{"compound": "ScRu2Si2", "space_group": "I4/mmm", "method": "r2SCAN+rVV10", "volume per atom [Å³ per atom]": 15.6}
{"compound": "Mo2Al3B10", "space_group": "C2/m", "method": "DFT-r2SCAN", "volume per atom [Å³ per atom]": 8.5}
{"compound": "Na5CaRh2Ge2", "space_group": "P4mm", "method": "DFT-r2SCAN", "volume per atom [Å³ per atom]": 27.0}
{"compound": "Li3PdO2F", "space_group": "Pmmm", "method": "DFT-r2SCAN", "volume per atom [Å³ per atom]": 9.7}
{"compound": "CaSiBr", "space_group": "P-3m1", "method": "r2SCAN+rVV10", "volume per atom [Å³ per atom]": 25.9}
{"compound": "Cs2Cu2SnS4", "space_group": "Ibam", "method": "DFT-r2SCAN", "volume per atom [Å³ per atom]": 25.9}
{"compound": "LiBe2F5", "space_group": "C2/c", "method": "r2SCAN+rVV10", "volume per atom [Å³ per atom]": 10.8}
{"compound": "LiAlSe2", "space_group": "I-42d", "method": "DFT-HSE06", "volume per atom [Å³ per atom]": 23.3}
{"compound": "InGeTe3", "space_group": "R-3", "method": "DFT-HSE06", "volume per atom [Å³ per atom]": 34.3}
{"compound": "NbMoO5(ClO2)", "space_group": "P1", "method": "r2SCAN+rVV10", "volume per atom [Å³ per atom]": 14.5}
{"compound": "B1 ScAs", "method": "DFT-HSE06", "volume per atom [Å³ per atom]": 20.4, "measured": "volume 20.39 Å³/atom (diffraction)"}
{"compound": "SnGe2O6", "space_group": "C2/m", "method": "DFT-HSE06", "volume per atom [Å³ per atom]": 10.8}
{"compound": "BaAg4As2", "space_group": "Cmmm", "system": "no spin", "method": "DFT-r2SCAN", "volume per atom [Å³ per atom]": 21.8}
{"compound": "LaYAg", "space_group": "Pnma", "method": "DFT-r2SCAN", "volume per atom [Å³ per atom]": 29.6}
{"compound": "SrSnN2", "space_group": "P6_3/mmc", "method": "DFT-r2SCAN", "volume per atom [Å³ per atom]": 14.3}
{"compound": "GeSbAsO6", "space_group": "P312", "method": "r2SCAN+rVV10", "volume per atom [Å³ per atom]": 11.4}
{"compound": "Lu2PdO4", "space_group": "Cmce", "method": "DFT-r2SCAN", "volume per atom [Å³ per atom]": 12.6}
{"compound": "SrPd3As", "space_group": "P4mm", "method": "DFT-r2SCAN", "volume per atom [Å³ per atom]": 20.1}
{"compound": "LiScSi", "space_group": "P-62m", "method": "DFT-r2SCAN", "volume per atom [Å³ per atom]": 17.1}
{"compound": "BaMg2Cu2", "space_group": "I4/mmm", "method": "DFT-r2SCAN", "volume per atom [Å³ per atom]": 23.6}
{"compound": "Nb3Te4", "space_group": "P6_3/m", "method": "r2SCAN+rVV10", "volume per atom [Å³ per atom]": 26.0, "measured": "volume 25.69 Å³/atom (diffraction)"}
{"compound": "RbCuAu2", "space_group": "P6/mmm", "method": "r2SCAN+rVV10", "volume per atom [Å³ per atom]": 27.1}
{"compound": "B2 PdAl", "space_group": "Pm-3m", "method": "DFT-PBEsol", "volume per atom [Å³ per atom]": 14.1}
{"compound": "NaMgHfH5", "space_group": "P3m1", "method": "DFT-r2SCAN", "volume per atom [Å³ per atom]": 10.6}